Q: What does PBEsol give for MnPd$_2$ (space group Pnma, #62) (+1% uniaxial strain along [001])?
A: The magnetic moment per atom is 0.00 μ_B/atom.

Q: What does PBE give for HfZrTi$_2$Si$_2$Ge$_2$ (space group Pm, #6) (-1% biaxial strain in the (100) plane)?
A: The near-Fermi-level density of states (DOS, window half-width ≈ 0.4 eV) is 0.389 states/eV per atom, the E$_{strained}$ − E$_{unstrained}$ is 2.677 meV per atom and the average in-plane stress (tensile positive) is -2.479 GPa.

In experiments on unstrained MgTe (β, wurtzite, P63mc), the band gap is 3.49 eV (direct).
Task: estimate the GW (G0W0@PBEsol) result for wurtzite MgTe (+3% biaxial strain in the (10-10) plane, other dimensions held).
Answer: theoretical lowest direct band-gap energy E$_{dir}$ 3.136 eV

Task: estimate the GFN1-xTB (tight binding) result for ordered Hf$_{0.25}$Ti$_{0.75}$O$_2$ (space group C2/m, #12) (-3% uniaxial strain along [010]) (remark: doubtful).
Answer: average electron effective mass 1.38 mₑ

Task: estimate the rev-vdW-DF2 result for CrPC (space group R$\bar{3}$m, #166) (at 3 GPa).
Answer: theoretical band gap 0.00 eV

Task: estimate the PBE0@PBE result for Hf$_3$Sn$_3$N$_8$ (space group R$\bar{3}$m, #166).
Answer: theoretical band gap 3.68 eV

Measurements on unstrained ScFeGe (hexagonal Fe2P-type, P-62m) find an ordered moment of 0.53 μB (single crystal, for Fe, 4 K, single-crystal neutron diffraction).
Q: What does PBE give for ScFeGe (space group P$\bar{6}$2m, #189) (+1% biaxial strain in the (10-10) plane, other dimensions held)?
A: The near-Fermi-level density of states (DOS, window half-width ≈ 0.2 eV) is 1.007 states/eV per atom, the spin polarisation near the Fermi level is -47.38 %, the maximum local spin moment is 2.107 μB, the E$_{strained}$ − E$_{unstrained}$ is 2.149 meV per atom and the average in-plane stress (tensile positive) is 2.251 GPa.

Task: estimate the GFN1-xTB (tight binding) result for Ga$_4$NPAs$_2$ (space group R3m, #160).
Answer: V/N 20.8 A^3/atom

Q: What does PBEsol give for Cu$_2$GaAlO$_4$ (space group P$\bar{3}$m1, #164) (-1% biaxial strain in the (0001) plane)?
A: The strain along the (0001) plane normal is 0.384 %.

Task: estimate the PBE+U result for Ba$_3$CdCrO$_6$ (space group R$\bar{3}$c, #167).
Answer: maximum local spin moment 2.050 μB

In experiments on CdTiO3 (R-3), the band gap is 4.0 eV (film, 151.04 nm, UV-Vis transmission).
Q: What does PBEsol give for rhombohedral CdTiO$_3$?
A: The theoretical band gap is 2.85 eV.

In the lab, BaS (Fm-3m) shows a volume of 32.58 Å³/atom (diffraction).
Task: estimate the MACE-MPA-0 (machine-learned potential) result for B1 BaS.
Answer: V/N 33.8 A^3/atom

Task: estimate the PBE+D3(BJ) result for In4GaP2Sb3 (space group R3m) (+0.8% uniaxial strain along [0001]).
Answer: theoretical band gap 0.00 eV

Task: estimate the WC result for Al$_2$MoO$_6$ (space group P$\bar{3}$1m, #162).
Answer: theoretical lowest direct band-gap energy E$_{dir}$ 2.200 eV

Q: What does LDA give for Mg$_7$S$_6$Se (space group Imm2, #44)?
A: The V/N is 22.9 A^3/atom.

Task: estimate the PET-OMat-S (machine-learned potential) result for Mn$_3$Sn (space group P6$_3$/mmc, #194).
Answer: heat of formation 0.09 eV atom⁻¹